First-principles data

lutetium tantalate (space group P-4m2, no. 115), at p = 12 GPa by LAK -> mean atomic volume 10.7 Å³ per atom; vs observed: LuTaO4 (P2/c) at ambient pressure: volume = 11.92 Å³/atom (diffraction)
GeSb2Se2Te2 (space group R-3m), +3% biaxial strain in the (0001) plane by LDA -> mean atomic volume 26.7 Å³ per atom
strontium titanium tin oxide (Sr3Ti2SnO9) (space group P4/mmm, no. 123), uniaxial strain ε = -2.4% along [001] by rigid-ion Morse (force field) -> mean atomic volume 12.4 Å³ per atom
Cu2AsCl (space group P4mm) by LDA -> mean atomic volume 17.6 Å³ per atom